DFT results

Within PBEsol, ZrRuAl2 (F-43m) (remark: without LO-TO splitting) is found to have a highest-frequency Γ mode without LO–TO splitting of 342 cm-1.
α-germanium monotelluride (R3m) (+1.5% [0001]/[1-100] shear strain) was studied in r2SCAN (remark: without LO-TO splitting), where its highest-frequency Γ mode without LO–TO splitting equals 158 cm-1. Measurements on unstrained GeTe (R3m) find a highest zone-centre phonon of 123 cm⁻¹ (Raman).
KAuS3 (C2/c) was studied in PET-OMat-S (machine-learned potential) (remark: without LO-TO splitting), where its highest-frequency Γ mode without LO–TO splitting equals 420 cm-1.
Zr4In2BN (P-3m1) was studied in PBEsol (remark: without LO-TO splitting), where its highest-frequency Γ mode without LO–TO splitting equals 566 cm-1.
Na2HgSiSe4 (I-42m) was studied in r2SCAN (remark: without LO-TO splitting), where its highest-frequency Γ mode without LO–TO splitting equals 430 cm-1.
Sb2S2Se (R3m) was studied in MACE-MPA-0+D3(BJ) (machine-learned potential) (remark: without LO-TO splitting), where its highest-frequency Γ mode without LO–TO splitting equals 268 cm-1.
BaAu2P4 (I4/mmm) was studied in PBEsol (remark: without LO-TO splitting), where its highest-frequency Γ mode without LO–TO splitting equals 447 cm-1.
Pd2B (Pnnm) (-1% uniaxial strain parallel to [001]) was studied in HSEsol (remark: without LO-TO splitting), where its highest-frequency Γ mode without LO–TO splitting equals 597 cm-1.
Within LDA, Cs2HgPbSe4 (I-4) (remark: without LO-TO splitting) is found to have a highest-frequency Γ mode without LO–TO splitting of 201 cm-1.
CoNiAgIr (Pmm2) (+1% uniaxial strain parallel to [010]) was studied in r2SCAN (remark: without LO-TO splitting), where its highest-frequency Γ mode without LO–TO splitting equals 237 cm-1.
Within r2SCAN, alpha-VIr (-2.4% uniaxial strain parallel to [010]) (remark: without LO-TO splitting) is found to have a highest-frequency Γ mode without LO–TO splitting of 340 cm-1.
B4NAs3 (Amm2) was studied in SevenNet-0 (machine-learned potential) (remark: without LO-TO splitting), where its highest-frequency Γ mode without LO–TO splitting equals 776 cm-1.